DFT-r2SCAN gives Yb₅Pb₃ (No. 193) a V/N of 31.2 Å3/atom. Experiment gives it a volume of 32.61 Å³/atom (diffraction). DFT-r2SCAN gives Cs₂KRhF₆ (No. 225) a V/N of 18.6 Å3/atom. DFT-PBE predicts that Rb₄EuSi₂Te₆ (No. 5) has a D_calc of 4.14 g/cm3, an E_hull (compound itself excluded from the hull) of -3 meV atom⁻¹ and an E_coh of 3.07 eV/atom. DFT-HSE06 predicts that neodymium oxysulfide (Nd₂O₂S) (No. 164) (remark: 4f levels left out) has a calculated Eg of 3.93 eV. As measured, it has an optical gap of 4.28 eV (at an unstated temperature). DFT-r2SCAN gives FrLiS (P213) a D_calc of 5.15 g/cm3 and an E_hull (compound itself excluded from the hull) of 40 meV atom⁻¹. DFT-HSE06 gives bismuth trifluoride (BiF₃) (No. 194) a calculated Eg of 6.78 eV. DFT-PBE gives CeTiS₂ (No. 164) a modulus of rigidity of 57 GPa and a modulus of elasticity of 141 GPa. DFT-r2SCAN predicts that Ba₂Cr₅O₁₀ (No. 12) has a D_calc of 4.99 g/cm3, an E_coh of 5.51 eV/atom and a total DOS at the Fermi energy of 0.21 per eV per atom. DFT-r2SCAN gives CoMnN₂ (No. 122) a modulus of rigidity of 59 GPa and a modulus of elasticity of 158 GPa. DFT-r2SCAN predicts that Ti₃Tc (No. 225) (spin-restricted) has a bulk elastic modulus of 156 GPa. DFT-PBE gives KCrTe₂ (No. 164) a maximum atomic magnetic moment μ_max of 3.09 μ_B, a saturation magnetic polarisation Js of 0.00 T and a magnetic energy difference ΔE = E_other − EFM (lowest-energy other order) of 0.0 meV per magnetic atom. DFT-r2SCAN gives YRhPtSi₂ (No. 129) an enthalpy of formation of -1.20 eV/atom.